[HSE] Cd₃PbSe₄ (I-42m, #121): volume = 31.6 Å^3/atom
[EAM (force field)] L10 FePt (P4/mmm): volume = 12.8 Å^3/atom; vs measured: volume = 13.80 Å³/atom (diffraction)
[HISS] BiCdTl₃ (P2₁/m, #11): volume = 29.2 Å^3/atom
[LDA] Ni₄CuTi (R3m, #160): volume = 11.1 Å^3/atom
[r²SCAN] Ni₄Fe₂AlMgC₂ (I4/mmm, #139): volume = 10.5 Å^3/atom
[r2SCAN+rVV10] YMoO4 (I41/amd): volume = 14.1 Å^3/atom
[GGA-PBEsol] W₅Ta₃ (R32, #155): volume = 16.6 Å^3/atom
[PET-OMat-S (machine-learned potential)] AlWNb₄ (C2/m, #12): volume = 17.7 Å^3/atom